Simulation summary

Zr2Sn3Al3 (space group #115) was studied in PBE, where its atomic volume equals 20.7 Å3/atom. WC-type VN (space group P-6m2) was studied in PBE, where its lowest zone-center optical phonon frequency (negative if imaginary) equals 545.6 cm-1. Within optB88-vdW, Ni2Zn2SbAs (space group #99) is found to have an enthalpy of formation of -0.04 eV atom⁻¹. ScWMn11 (space group Cm) was studied in PBE, where its atomic volume equals 12.3 Å3/atom. Within LDA, Na3AsS3 (sodium thioarsenite) (space group #161) (remark: without LO-TO splitting) is found to have an ω_max(Γ) of 346 cm-1. hexagonal delafossite copper scandium oxide (biaxially strained by -2% in the (0001) plane) was studied in PBEsol, where its calculated E_gap equals 2.22 eV. When unstrained CuScO2 (phase not stated) is measured, the optical gap is 3.3 eV. Within PBE, alpha-quartz silicon dioxide (at p = 4 GPa) (remark: doubtful) is found to have an orientationally averaged effective hole mass (harmonic average) of 3.245 m₀. Na3SbS4 (sodium thioantimonate) (space group #217) was studied in revTPSS, where its calculated minimum direct energy gap equals 2.252 eV. Within PBEsol, a sheet of SnGeSb4Te8 (+1% biaxial strain in its plane) is found to have an electron affinity χ of 4.36 eV. Hg2Zn2TeSe3 (space group #42) (at the lattice parameters of Cd2Zn2TeSe3) was studied in PET-OMat-S (machine-learned potential) (remark: without LO-TO splitting), where its ω_max(Γ) equals 194 cm-1. Within PBEsol, SiC7 (space group #215) (biaxially strained by +1.6% in the (001) plane) is found to have an atomic volume of 7.0 Å3/atom. RuCu3 (space group #123) (shear strain of +4.5% between the [110] and [001] directions) was studied in LAK, where its density of states within about 0.2 eV of the Fermi energy equals 0.754 states/eV per atom and its mean carrier speed at the Fermi energy equals 4.393 10⁵ m/s. Within PBE, an isolated sheet of SnSe2 (tin(IV) selenide) (biaxial in-plane strain ε = -1.5%) is found to have an electron affinity χ of 5.18 eV. ordered Sn0.25Si0.75C (space group #215) (at p = 4 GPa) was studied in GW (G0W0 from PBE), where its calculated E_gap equals 2.48 eV. Within mBJ, AgReO4 (space group I41/a) (remark: doubtful) is found to have an orientationally averaged effective hole mass (harmonic average) of 5.091 m₀. zinc-blende titanium monocarbide (space group #216) was studied in SCAN, where its atomic volume equals 13.1 Å3/atom. Experimentally, TiC (Fm-3m) has a volume of 10.13 Å³/atom (diffraction).